Calculated properties

| crystal | symmetry | system | theory | remark | result | experimental value |
|---|---|---|---|---|---|---|
| rhombohedral Sc2GaAlO6 | R3 | - | DFT-LDA | - | effective mass of electrons 2.54 m_0 | - |
| orthorhombic ordered Ta0.5Nb0.5N | Imm2 | +3% uniaxial strain along [001] | AM05 | doubtful | mean density of states in a window of roughly ±0.2 eV centred on E_F 0.073 states/eV per atom | - |
| RbLiTa2O6 | R32 | at 5 GPa | DFT (PBEsol) | - | V/N 11.9 Å3/atom | - |
| tetragonal Pb2ZrSnO6 | P4/mmm | - | DFT (PBE) | - | V/N 14.4 Å3/atom | - |
| GeO2 | P6322 | - | SevenNet-0 (machine-learned potential) | - | V/N 18.1 Å3/atom | GeO2 (P42/mnm): volume = 9.26 Å³/atom (diffraction) |
| In2Ga2P3Sb | Amm2 | -2.4% uniaxial strain along [100] | DFT (PBE) | - | V/N 25.6 Å3/atom | - |
| alpha-Zr | P63/mmc | - | DFT (PBE) | - | V/N 23.6 Å3/atom | volume = 23.28 Å³/atom (diffraction) |
| vacancy-ordered double perovskite K2PtI6 | Fm-3m | - | DFT (PBE) | doubtful | hole eff. mass (directional harmonic avg.) 0.858 m_0 | - |
| orthorhombic ordered Zr0.5Ti0.5O2 | Cmmm | - | r2SCAN meta-GGA | - | hole eff. mass (directional harmonic avg.) 2.049 m_0 | - |
| monoclinic CdZnW2O8 | P2 | - | DFT (PBE) | - | computed VBM–CBM gap 2.92 eV | - |
| cubic Li2AuAs | Fm-3m | - | SevenNet-0 (machine-learned potential) | without LO-TO splitting | highest Γ-point phonon frequency 305 cm^-1 | - |
| ZnGa2S4 | Aem2 | - | PBE+D4 | - | formation energy from the elements -0.87 eV per atom | - |